| compound | space group | functional | remark | result | measured |
|---|---|---|---|---|---|
| rock-salt YN | Fm-3m | the RPA on formation and cohesion (on r²SCAN's orbitals) | - | formation energy by the RPA -1.92 eV per atom; cohesive energy by the RPA 6.44 eV per atom | formation enthalpy -71.5 kcal/mol (fcc, 298 K), cohesive energy 1197 kJ/mol (heats of formation) |
| IrSn₂ | Fm-3m, #225 | the RPA on formation and cohesion (on r²SCAN's orbitals) | from white Sn | formation energy by the RPA -0.358 eV per atom | - |
| Zr₂Co₂Zn | Immm, #71 | the RPA on formation and cohesion (on r²SCAN's orbitals) | from hcp Zr and ferromagnetic hcp Co | formation energy by the RPA -0.29 eV per atom | - |
| ZrNbH₄ | P4/mmm, #123 | the RPA on formation and cohesion (on r²SCAN's orbitals) | from hcp Zr | formation energy by the RPA -0.37 eV per atom | - |
| ilmenite CdTiO₃ | - | the RPA on formation and cohesion (on r²SCAN's orbitals) | from hcp Ti | formation energy by the RPA -2.48 eV per atom | formation enthalpy -1231 kJ/mol (298 K, Barin's thermochemical tables) |
| orthorhombic PtGe | - | the RPA on formation and cohesion (on r²SCAN's orbitals) | - | formation energy by the RPA -0.45 eV per atom; cohesive energy by the RPA 5.17 eV per atom | formation enthalpy -91 kJ/mol (by direct synthesis calorimetry) |
| ZrTi₂O | Cmmm, #65 | the RPA on formation and cohesion (on r²SCAN's orbitals) | from hcp Zr and hcp Ti | formation energy by the RPA -1.51 eV per atom | - |
| La3GaO6 | Cmc21 | the RPA on formation and cohesion (on r²SCAN's orbitals) | - | formation energy by the RPA -3.30 eV per atom | - |